Simulation summary

According to r2SCAN, NaPbF3 (P63) has a static permittivity of 12.2. At the r²SCAN+rVV10 level, LuIrIn (P-62m) shows a net moment of 0.00 μB per atom. According to r²SCAN+rVV10, Li3SrNi3N3 (Pmm2) has a density of 4.13 g/cm³, an energy above competing phases of 31 meV/atom, a cohesive energy of 4.03 eV/atom and a states at Fermi level of 0.33 per eV per atom. At the PBEsol level, ThRuBi (F-43m) shows a logarithmic mean energy of the phonons that couple of 9.2 meV, a London penetration depth without defects of 87 nm, a coherence length without defects of 6 nm, a spread of the superconducting gap over the Fermi surface of 7 % and a product of λ and the phonons' mean square energy of 211 meV². According to r2SCAN, Lu4Nb3O12(AsO4) (P1) has an energy of formation of -3.21 eV per atom. According to r2SCAN, TiMoC2 (P63/mmc) has a density of 6.91 g/cm³, a cohesive energy of 7.01 eV/atom and a states at Fermi level of 0.08 per eV per atom. At the r²SCAN+rVV10 level, BiScN2 (R-3m) shows a static permittivity of 246.8. According to HSE06, orthorhombic silver chromate has a computed band gap of 2.39 eV. In the lab, it shows a band gap of 1.69 eV (orthorhombic, powder, 300 K, UV-vis diffuse reflectance). At the HSE06 level, Li3BrF6 (Cm) (remark: without LO-TO splitting) shows a top optical phonon of 620 cm⁻¹. According to r²SCAN, of the electrons alone, at long wavelengths, BaMg2P2 (P-3m1) has a birefringence of 0.049 and a refractive index of 2.691. At the r²SCAN+rVV10 level, KCu2S2 (I4/mmm) (wavelength: 1494, thickness: 10) shows a redness a* of -23, a yellowness b* of 23, a chroma C* of 33, a share of sunlight that a flat surface absorbs of 69 %, a transmittance of daylight through a film 10 nm thick of 71 % and a width of the hyperbolic range of photon energy of 0.21 eV. At the HSE06 level, LaBi3O4Cl4 (Amm2) shows a static permittivity of 43.3. According to r²SCAN+rVV10, Y8Ru4N3 (P4mm) (remark: the magnetic order is undecided) has a largest atomic moment of 1.02 μB, a magnetisation of 0.06 T, a size of the spin polarisation at Fermi level of 9 % and a lead of parallel spins over the best other order of 0.0 meV per magnetic atom. At the optB86b-vdW level, PdPtHfS6 (P3m1) shows a net moment of 0.00 μB per atom. According to G0W0@r²SCAN, Ca(SCN)2 (calcium thiocyanate) (Pm) (start: r²SCAN) has a least direct gap by G0W0 from r2SCAN of 6.14 eV and an excess of the least direct gap over the band gap by G0W0 from r2SCAN of 0.29 eV. According to r²SCAN+U, Li4MnOF4 (I4/mmm) has an energy of formation of -2.89 eV per atom. According to optB86b-vdW, TiNF (P21/c) has a net moment of 0.00 μB per atom. At the r²SCAN+rVV10 level, TlC2O2 (Fmm2) shows a net moment of 0.00 μB per atom. According to r2SCAN, Sc2Zr3Si3 (P63/mcm) has a spin polarisation of the current, negative for the minority spin of 0.0 %, a lowest plasma frequency of any direction of 1.94 eV, a highest plasma frequency of any direction of 2.39 eV, a resistivity times mean free path of 33.2 10⁻¹⁶ Ω m², a resistivity times mean free path, along the best axis of 29.4 10⁻¹⁶ Ω m² and a resistivity times mean free path, along the worst axis of 35.6 10⁻¹⁶ Ω m². According to r²SCAN+rVV10, KCu2VS4 (Ama2) has a volume of 21.4 Å³ per atom. According to r2SCAN, NaHSe (sodium hydrogen selenide) (Pmn21) has a change of the mean refractive index with pressure of 29.66 10⁻³ per GPa, a largest stress-optic coefficient of 48.96 per TPa and a largest acousto-optic figure of merit for longitudinal sound of 104.5 10⁻¹⁵ s³/kg. At the HSE06 level, SrPbS2 (I41/amd) shows a computed band gap of 2.22 eV. According to r2SCAN, Li2CdSiO4 (Pnma) has a computed band gap of 3.51 eV. At the r2SCAN level, MgBeIn2Te5 (P1) shows a density of 5.03 g/cm³ and an energy above competing phases of 30 meV/atom.